Simulation summary

Task: estimate the SevenNet-0 (machine-learned potential) result for CsAgO (I4/mmm).
Answer: volume 29 Å³ per atom
As measured, it has a volume of 26.96 Å³/atom (diffraction).

Task: estimate the PBE result for In$_2$Ga$_3$As$_5$ (R3m) (-2% biaxial strain in the (0001) plane).
Answer: volume 25 Å³ per atom

Task: estimate the PBEsol result for SnSi$_3$O$_8$ (C2/m) (-2% biaxial strain in the (010) plane).
Answer: volume 9 Å³ per atom

Task: estimate the PW91 result for Sn5SiGe6 (P31m) (+1% biaxial strain in the (0001) plane).
Answer: volume 29 Å³ per atom

Q: What does PBEsol give for tetragonal YNbO4 (I41/a)?
A: The volume is 12 Å³ per atom.
Measurements on YNbO4 (C2/c) find a volume of 12.22 Å³/atom (diffraction).

Task: estimate the PET-OMat-S (machine-learned potential) result for Al3As3N8 (Pm).
Answer: volume 12 Å³ per atom

Q: What does rigid-ion Morse (force field) give for Ti3GeO8 (Cmmm)?
A: The volume is 10 Å³ per atom.

Q: What does PET-OMat-S (machine-learned potential) give for In$_6$GaAlN$_8$ (P3m1)?
A: The volume is 15 Å³ per atom.

Q: What does PET-OMAD-S (machine-learned potential) give for SnO2 (P6222)?
A: The volume is 23 Å³ per atom.
Measurements on SnO2 (P42/mnm) find a volume of 11.97 Å³/atom (diffraction).

Q: What does r2SCAN+D3(BJ) give for TaWSn$_2$S$_8$ (Pmm2)?
A: The volume is 21 Å³ per atom.

Task: estimate the LAK result for TiMo (Pm$\bar{3}$m).
Answer: volume 17 Å³ per atom

Task: estimate the optB88-vdW result for CuBiNF (P3m1).
Answer: volume 18 Å³ per atom